Simulation summary

Compound & Symmetry & System & measured & Method & Atomic volume [Å3/atom] \\
\hline
tetragonal PbSnO$_{2}$Se & P4/mmm & - & - & SevenNet-l3i5 (machine-learned potential) & 18.8 \\
tetragonal ZrVTe$_{8}$ & P422 & - & - & PBE & 31.5 \\
hexagonal FeCo$_{2}$ & P$\bar{6}$m2 & - & - & SevenNet-0 (machine-learned potential) & 11.1 \\
FeCo3 & Cmmm & - & - & MACE-MPA-0 (machine-learned potential) & 11.2 \\
orthorhombic Ni$_{2}$GeSi & Pmn2$_{1}$ & +1% biaxial strain in the (001) plane & - & PET-OMat-S (machine-learned potential) & 13.0 \\
trigonal Al$_{2}$B$_{2}$N$_{3}$P & P3m1 & - & - & PBE+D3(BJ) & 11.3 \\
trigonal In$_{6}$GaAlN$_{8}$ & P3m1 & -3% uniaxial strain along [0001] & - & GFN1-xTB (tight binding) & 15.8 \\
tetragonal YTOS & I4/mmm & - & - & LDA & 14.2 \\
monoclinic Pd$_{3}$IrPt$_{2}$Ge$_{3}$ & Pm & +1.5% biaxial strain in the (010) plane & - & PET-OMat-S (machine-learned potential) & 15.7 \\
WZ indium(III) phosphide & - & - & InP (F-43m): volume = 25.27 Å³/atom (diffraction) & GFN1-xTB (tight binding) & 26.7 \\
Mg3CdF8 & Pm-3m & - & - & PBE & 11.3 \\
Ga2Al2PAs3 & P-4m2 & -1% biaxial strain in the (001) plane & - & GFN1-xTB (tight binding) & 22.4 \\
monoclinic Cd$_{6}$ZnS$_{7}$ & Cm & - & - & PET-OMAD-S (machine-learned potential) & 23.9 \\
hexagonal AgGa$_{3}$ & P6$_{3}$/mmc & - & - & PBEsol & 17.6 \\
trigonal Zn$_{2}$SSe & P3m1 & +3% biaxial strain in the (0001) plane & - & Stillinger-Weber (force field) & 22.2 \\
Heusler MnNi$_{2}$Sn & Fm$\bar{3}$m & - & volume = 13.85 Å³/atom (diffraction) & PBEsol & 13.2 \\
tetragonal MnFe$_{2}$PdNi$_{8}$ & P4mm & +0.75% uniaxial strain along [001] & - & PBE & 11.7 \\
NiB & Cmcm & +1.5% uniaxial strain along [001] & unstrained NiB (Cmcm): volume = 8.02 Å³/atom (diffraction) & r2SCAN+rVV10 & 7.9 \\
cubic perovskite yttrium orthoaluminate & - & - & YAlO3 (P63/mmc): volume = 12.34 Å³/atom (diffraction) & LDA & 9.7 \\
Pb3ZrTi2O9 & Pmm2 & - & - & PET-OMat-S (machine-learned potential) & 14.3 \\
orthorhombic Mn$_{5}$FeSn$_{2}$ & Amm2 & +1.2% biaxial strain in the (010) plane & - & PET-OMat-S (machine-learned potential) & 14.2 \\
Ca2SbH & P-6m2 & at 6 GPa & - & SCAN & 29.0 \\
high-temperature Ru$_{2}$Ge$_{3}$ & - & - & volume = 14.76 Å³/atom (diffraction) & r²SCAN & 15.3 \\
AlIn2GaO6 & R3 & - & - & PBEsol & 11.0 \\
cubic NaWO$_{3}$ & - & - & volume = 11.50 Å³/atom (diffraction) & PBE & 12.0 \\
trigonal ScInN$_{2}$ & P3m1 & - & - & PBE & 15.4 \\
tetragonal In$_{3}$P$_{2}$As & I$\bar{4}$m2 & - & - & PBEsol & 26.3 \\
Al2PAs & R3m & -1% biaxial strain in the (0001) plane & - & r2SCAN+D3(BJ) & 21.1 \\
hexagonal Ta$_{3}$SnS$_{6}$ & P6$_{3}$/mcm & -2% biaxial strain in the (0001) plane & - & CHGNet 0.3.0 (machine-learned potential) & 21.0 \\
hexagonal CaZn$_{5}$ & P6/mmm & - & - & PBE & 17.9 \\
Ru2IrNiAl4 & R-3m & - & - & PBEsol & 12.9 \\
Ta3VO8 & Immm & at 20 GPa & - & PBEsol & 10.6 \\